compound; symmetry; system; method; result; measured
MnP-type iron monophosphide; -; -; PBE; volume 11 Å³/atom; volume 11.80 Å³/atom (diffraction)
In6N5P; Cm, No. 8; -; PBEsol; average distance from the In site to its first coordination shell 2.197 Å; -
2H-SiC; P63mc; +2% biaxial strain in the (0001) plane; PBE; static dielectric constant 11; unstrained SiC (hexagonal (listed as wurtzite), P63mc): static permittivity 10.32
cubic titanium disulfide; Fd-3m, No. 227; -; GFN1-xTB (tight binding); calculated E_g (direct) 0.272 eV; -
ScBi2RuO6; R3; -; r2SCAN; "DOS within ~0.2 eV of E_F 0.399 states/eV per atom; spin polarization ratio near the Fermi energy -99.99 %; largest on-site spin moment 0.807 μB"; -
Ba2ScTaO6; P4/mmm, No. 123; fixed Ba2AlTaO6 cell; LDA; calculated VBM–CBM gap 0.9 eV; unstrained Ba2ScTaO6 (Fm-3m): band gap 4.66 eV (powder, diffuse reflectance)
InGaCuO4; R3m; -; r2SCAN+D4; "DOS within ~0.2 eV of E_F 0.166 states/eV per atom; spin polarization ratio near the Fermi energy -95.13 %; largest on-site spin moment 0.673 μB"; -
ScIn2GaN4; Cmmm, No. 65; under biaxial strain of +2.4% in the (001) plane; PBE; "longest In–X distance (X = first-shell neighbor) 2.349 Å; lattice strain Δd/d_0 of the (001) planes -2.007 %"; -